Computed values

With r2SCAN, we obtain for Pr2Zr2O7 pyrochlore a G of 93 GPa and a Young modulus of 236 GPa.

With r2SCAN, we obtain for Mg2Au (space group Pnma) a formation energy per atom of -0.5 eV/atom.

Calculations on AgMg15Hf8O32 (space group Cm) with r2SCAN yield a K0 of 140 GPa.

With r2SCAN, we obtain for YB4 (space group P4/mbm) an orientationally averaged coefficient of linear thermal expansion αL at 300 K from fully quasiharmonic r²SCAN calculations of 5.6 ×10⁻⁶ K⁻¹ and an absolute ratio of negative- to positive-Grüneisen mode contributions to thermal expansion at 300 K, calculated with r²SCAN of 0.00 %. Experiment gives it a linear thermal expansion coefficient of 7.68 10⁻⁶/K (293 to 1273 K).

Calculations on Pb7Ni8FeI8O48 (space group P1, #1) with r2SCAN (remark: the magnetic order is undecided) yield a magnetic moment of 0.0 μB per atom.

With r²SCAN+rVV10, we obtain for BiS2 (space group C2/m, #12) a hydrogenic donor ionization energy ED of 4.7 meV, an effective Bohr radius of a hydrogenic donor of 37.7 Å and a static permittivity εs in the screened Coulomb potential of a point charge of 42.3.

With r²SCAN+rVV10, we obtain for Pd2AuGa (space group I4/mmm, #139) a density of 13.14 g cm⁻³, a formation energy with respect to competing phases of 76 meV/atom, a cohesion energy of 4.35 eV/atom and a DOS at EF of 0.25 per eV per atom.

With r2SCAN, we obtain for the (10-10) surface of CaZn2 (space group P63/mmc) a surface formation energy of 0.8 J/m².

With r2SCAN, we obtain for an YNiAl2(010) slab (space group Cmcm, #63) (without spin polarization) a work function of 2.7 eV.

With r2SCAN, we obtain for alpha-V2O5 (space group Pmmn) a cell volume per atom of 13 Å^3/atom. Experiment gives it a volume of 12.91 Å³/atom (diffraction).

Calculations on neutral V_Te in Tl2CdSnTe4 (space group I-42m, #121) with r²SCAN+rVV10 yield a net magnetic moment of the vacancy supercell relative to the pristine supercell of 0.00 μ_B.

With r2SCAN, we obtain for Fe3Ni5 (space group I4/mmm, #139) a magnetic moment of 1.5 μB per atom.

With r²SCAN0, we obtain for Ca7Mg24InO32 (space group Fmmm) a cell volume per atom of 10 Å^3/atom.

Calculations on Au2Zn (space group I4/mmm, #139) with r2SCAN yield a cell volume per atom of 16 Å^3/atom.

Calculations on Sc5NbN6 (space group C2/m) with r2SCAN yield a K0 of 233 GPa.

With PBEsol, we obtain for a Zr2N(201) slab (space group P42/mnm, #136) a surface formation energy of 2.4 J/m².

Calculations on neutral V_Se in TlCuHfSe3 (space group Pnma, #62) (Se-rich) with r²SCAN+rVV10 yield a formation energy of 2.9 eV.

With r²SCAN+rVV10, we obtain for YMnSi (space group P4/nmm, #129) (face: (0 0 1)) an area fraction of {001} facets in the Wulff shape of 25 %.

Calculations on Sc2Ge3O9 (space group P63/mcm, #193) with r2SCAN yield a computed direct gap Eg^dir of 3.93 eV.

With r2SCAN, we obtain for a Ho2Co2Ga(011) slab (space group Immm, #71) a surface formation energy of 1.4 J/m².

Calculations on Bi25O38 (space group P1, #1) with r2SCAN yield a density of 8.81 g cm⁻³, a formation energy with respect to competing phases of 29 meV/atom and a cohesion energy of 3.87 eV/atom.

Calculations on Ag16Hg7TiSn8Se32 (space group Cm, #8) with r²SCAN+rVV10 yield a density of 6.32 g cm⁻³, a formation energy with respect to competing phases of 40 meV/atom and a cohesion energy of 3.02 eV/atom.

Calculations on a wurtsalt ZnZrN2(10-13) slab with r²SCAN+rVV10 (remark: may be polar) yield a surface formation energy of 1.9 J/m².

Calculations on Li3Pu2Rh4 (space group I4/mmm) with r2SCAN yield a formation energy per atom of -0.3 eV/atom.